Computed values

SrMg2Ti2O7 (Imm2), at 12 GPa; DFT-HSE06; calculated minimum vertical band gap 4.281 eV
GaS (R-3m), +2.25% shear strain between [11-20] and [0001]; DD-RSH-CAM; calculated minimum vertical band gap 3.098 eV; vs experimental value: GaS (3-layer polytype, R-3m): band gap = 2.55 eV (film, room-temperature photoluminescence)
Kr (Pm-3n), at 1.5 GPa; HSE06+D3; calculated minimum vertical band gap 8.428 eV; vs experimental value: Kr (Fm-3m) at ambient pressure: band gap = 11.6 eV (exciton series limit in absorption and reflection)
Ge3Si11 (R3m), +2.4% uniaxial strain along [1-100]; SOGGA11-X; calculated minimum vertical band gap 3.348 eV
As3GaIn4P2 (R3m), at 2 GPa; MS2; calculated minimum vertical band gap 0.227 eV
AlGaIn2Se4 (I-42m), on the lattice of In2AlGaTe4; DFT-HSE06; calculated minimum vertical band gap 0.874 eV
CaC2-type BaO2, -3% uniaxial strain along [100], other dimensions held; DD-r2SCANH; calculated minimum vertical band gap 5.169 eV
Li2InGaTe4 (I-4); DFT-HSE06; calculated minimum vertical band gap 2.430 eV
M'-O4TaY, -1% biaxial strain in the (100) plane; DFT-HSE06; calculated minimum vertical band gap 6.122 eV; vs experimental value: unstrained O4TaY (C2/c): band gap = 5.0 eV (transmittance)
BSe (R-3m); evGW0@r2SCAN (remark: doubtful: the cell may not be fully relaxed); calculated minimum vertical band gap 4.393 eV
HgSbOSe (C2); WC; calculated minimum vertical band gap 1.066 eV
Ca2HN (R-3m); GW (G0W0@HSE06); calculated minimum vertical band gap 3.393 eV
AsAuCa2 (Fm-3m); rSCAN; calculated minimum vertical band gap 0.479 eV
BaHSb (R3m); DFT-HSE06; calculated minimum vertical band gap 1.681 eV
BaCaTiSe4 (P4/nbm); DD-r2SCANH; calculated minimum vertical band gap 3.659 eV
BaBiHgK (F-43m); DFT-r2SCAN; calculated minimum vertical band gap 1.280 eV
BeMg3S2Te2 (R3m); HSEsol; calculated minimum vertical band gap 2.291 eV; orientationally averaged effective hole mass (harmonic average) 0.438 m_0
F6Na2Ti (P-31m); SCAN0; calculated minimum vertical band gap 8.374 eV
Ba3Na3P2Sb (P-62m); DFT-PBEsol; calculated minimum vertical band gap 0.848 eV
Ga3P2Sb (I-4m2), at 3 GPa; DFT-HSE06; calculated minimum vertical band gap 1.349 eV; vs experimental value: Ga3P2Sb (alloy, F-43m): band gap = 1.7 eV (film, spectroscopic ellipsometry)
CdCu2In2S2Se3 (Cm); evGW0@r2SCAN; calculated minimum vertical band gap 0.430 eV
AgSiSb (R3m); QSGW; calculated minimum vertical band gap 2.394 eV
AlGaNa2O4 (I-4); DFT-PBEsol; calculated minimum vertical band gap 3.598 eV
Cd3MgTe4 (R3m); DD-RSH-CAM; calculated minimum vertical band gap 2.162 eV
Al4As4GaP (Imm2); optB86b-vdW; calculated minimum vertical band gap 1.550 eV
BIn3P4 (P-4m2); DFT-HSE06; calculated minimum vertical band gap 1.017 eV
Ba3CaSe4 (P4/mmm); RS-DDH; calculated minimum vertical band gap 3.174 eV
CaCdCs2Sb2 (P-4m2); r2SCAN50; calculated minimum vertical band gap 3.281 eV
KTaO3 (Pm-3m); AM05; calculated minimum vertical band gap 2.703 eV; vs experimental value: smallest direct gap = 4.35 eV (single crystal, spectroscopic ellipsometry)
Ba2CN2Cl2 (C2/m), on the lattice of Sr2CN2Cl2; WC; calculated minimum vertical band gap 4.199 eV
AsBGaN (P-6m2), at 1 GPa; HSE06+D3; calculated minimum vertical band gap 0.584 eV
CdPb3Se3Te (R3m); DFT-HSE06; calculated minimum vertical band gap 2.128 eV